DFT results

Q: What does DFT (PBEsol) give for a Sn atom occupying a Bi lattice site in rhombohedral BiCu4P10 (space group R3m, rhombohedral) (1 in 4)?
A: The energy of substitution is -0.69 eV.

Q: What does DFT (PBEsol) give for a (001)-cut slab of RhV (about 13 Å thick (on the ordered crystal's own axes), with Pd for the outermost Rh)?
A: The work function Φ is 4.95 eV.

Task: estimate the HSE06 hybrid DFT result for neutral interstitial Ga in triclinic Ga2AgLa8 (space group P-1, triclinic) (33-atom cell, from the pure elements) (remark: doubtful: it includes the strain energy of another functional's geometry).
Answer: formation enthalpy -0.38 eV

Task: estimate the r2SCAN meta-GGA result for the (001) surface of MoRu6Al5 (space group Immm) (12.7 Å film).
Answer: calculated bandgap 0.00 eV

Q: What does PET-OMAD-S (machine-learned potential) give for a Sb atom occupying a Sn lattice site in tetragonal SnSi5C6 (space group P-4m2, tetragonal) (1 in 4)?
A: The energy of substitution is 0.61 eV.

Task: estimate the DFT (PBEsol) result for a (001) slab of monoclinic RhTa (space group P2/m, monoclinic) (4.5 Å film).
Answer: density of states within about 0.2 eV of the Fermi energy 1.231 states/eV per atom

Task: estimate the r2SCAN meta-GGA result for a Ge atom occupying an In lattice site in orthorhombic InPt2Ba5 (space group Fmmm, orthorhombic) (1 in 4).
Answer: energy of substitution -0.24 eV

Q: What does HSEsol give for a neutral vacant Sr site (site 2 of 2) in tetragonal ordered Sr4As0.5P2.5 (space group I-4, tetragonal) (28-atom cell)?
A: The density of states within about 0.4 eV of the Fermi energy is 0.729 states/eV per atom.

Task: estimate the r2SCAN+rVV10 result for a Cu atom occupying a Co lattice site in cubic NiCoAs (space group F-43m, cubic) (1 in 8) (remark: doubtful).
Answer: energy of substitution 0.02 eV

Q: What does DFT (PBEsol) give for tetragonal MoSiC2 (space group P-4m2, tetragonal)?
A: The formation energy is 0.41 eV atom⁻¹.

Task: estimate the DFT-LDA result for a Pt atom occupying a Pd lattice site (site 1 of 3) in orthorhombic Sn2CuNiPd4 (space group Pmmm, orthorhombic) (25% Pt).
Answer: density of states within about 0.4 eV of the Fermi energy 0.404 states/eV per atom

Task: estimate the r2SCAN+SOC result for rhombohedral PdPt6La2B (space group R-3m, rhombohedral).
Answer: density of states within about 0.4 eV of the Fermi energy 0.524 states/eV per atom

Q: What does r2SCAN+rVV10 give for a Mn atom occupying a Ru lattice site in orthorhombic ordered RuCl2.5I0.5 (space group Amm2, orthorhombic) (1 in 8)?
A: The a-axis length is 5.744 Å, the length of lattice vector b is 10.64 Å, the lattice constant c is 6.427 Å, the mean dopant–neighbour distance over the 8 closest atoms is 2.609 Å and the change in average atomic volume is 1.456 %.

Task: estimate the HSE06 hybrid DFT result for hexagonal NiIr3 (space group P-6m2, hexagonal).
Answer: density of states within about 0.2 eV of the Fermi energy 0.972 states/eV per atom and average electron speed at the Fermi level 4.782 10⁵ m/s

Task: estimate the HSEsol result for a (101)-cut slab of Sn2Rh (about 11 Å thick, with Ga for the outermost Sn).
Answer: work function Φ 4.65 eV

Task: estimate the HSE06 hybrid DFT result for a (001) slab of monoclinic MgSe2 (space group C2/m, monoclinic) (9.7 Å film).
Answer: IP 6.36 eV

Task: estimate the r2SCAN+rVV10 result for a La atom occupying a Sr lattice site in tetragonal Ni4Sr3Sb4 (space group I-42m, tetragonal) (1 in 9).
Answer: energy of substitution -0.28 eV

Q: What does MACE-MPA-0 (machine-learned potential) give for a Ga atom occupying a Hg lattice site (next to 3 S and 1 Te) in monoclinic Hg2Cd2S3Te (space group Pm, monoclinic) (1 in 8)?
A: The energy of substitution is -0.64 eV.

Q: What does r2SCAN meta-GGA give for the (11-20) surface of Ta2NbWC2 (space group P3m1) (6.2 Å film)?
A: The mean NN distance is 2.101 Å, the film thickness measured between the outermost atomic centers is 4.680 Å and the shortest interatomic distance is 2.038 Å.

Task: estimate the r2SCAN+SOC result for Ag substituting for Zn (site 1 of 3) in Ca2Zn3Al (space group Cm) (16.7% Ag).
Answer: density of states within about 0.4 eV of the Fermi energy 0.450 states/eV per atom

Q: What does r2SCAN+rVV10 give for monoclinic WO2Cl2 (space group Cc, monoclinic)?
A: The calculated bandgap is 2.43 eV.
Experimentally, it has a band gap of 2.8 eV (UV-vis diffuse reflectance).

Task: estimate the HSE06 hybrid DFT result for tetragonal PtRh2Sc3 (space group P4/mmm, tetragonal).
Answer: density of states within about 0.4 eV of the Fermi energy 0.370 states/eV per atom

Task: estimate the r2SCAN meta-GGA result for a (110) slab of monoclinic Nb4Ti (space group C2/m, monoclinic) (13.0 Å film).
Answer: mean NN distance 2.716 Å, film thickness measured between the outermost atomic centers 11.76 Å and shortest interatomic distance 2.599 Å

Q: What does DFT (PBEsol) give for rhombohedral Ga2Ru3V3 (space group R3m, rhombohedral)?
A: The single-crystal elastic constant C33 is 416.1 GPa, the single-crystal elastic constant C44 is 87.91 GPa, the Poisson's ratio from the Hill-averaged bulk and shear moduli is 0.320, the longitudinal sound velocity vl (polycrystalline) is 6.324 km/s, the transverse acoustic velocity vT in polycrystalline form is 3.256 km/s and the elastic Debye temperature θD is 459.5 K.

Task: estimate the r2SCAN meta-GGA result for monoclinic Ba7Sb4O (space group C2/m, monoclinic).
Answer: electron band mass 0.96 m₀

Q: What does DFT (PBEsol) give for a (100) film of LaBi3 (about 9 Å thick ({110} on the underlying tetragonal axes), with Mg for the outermost Bi)?
A: The mean NN distance is 3.248 Å, the vertical height h between the lowest and highest atoms is 7.288 Å and the separation between a replacement atom and the closest atom in the rest of the thin film is 3.483 Å.

Q: What does HSE06 hybrid DFT give for orthorhombic YAcSr2O4I2 (space group Amm2, orthorhombic) (remark: doubtful: the cell and its end members may not have kept one structure)?
A: The mixing energy relative to SrAcO2I and SrYO2I in the I4mm structure is -4.851 meV per atom.

Q: What does r2SCAN+D4 give for a P atom occupying an O lattice site (site 3 of 3) in triclinic Te2O3F2 (space group P-1, triclinic) (1 in 12)?
A: The energy of substitution is 4.69 eV.

Q: What does mBEEF give for TaPt2 (space group Pnma)?
A: The density of states within about 0.4 eV of the Fermi energy is 0.529 states/eV per atom.

Task: estimate the r2SCAN meta-GGA result for K2HgSeTe (space group P21/m).
Answer: formation energy -0.94 eV atom⁻¹

Q: What does DFT (PBEsol) give for tetragonal Zn2CdSeTe2 (space group I-4m2, tetragonal)?
A: The electron band mass is 0.07 m₀.

Task: estimate the r2SCAN meta-GGA result for Zr2Fe8Si3Ge (space group Amm2).
Answer: density of states within about 0.4 eV of the Fermi energy 0.647 states/eV per atom, spin polarisation in the vicinity of the Fermi level -23.13 % and max. atomic spin moment ms 2.609 μB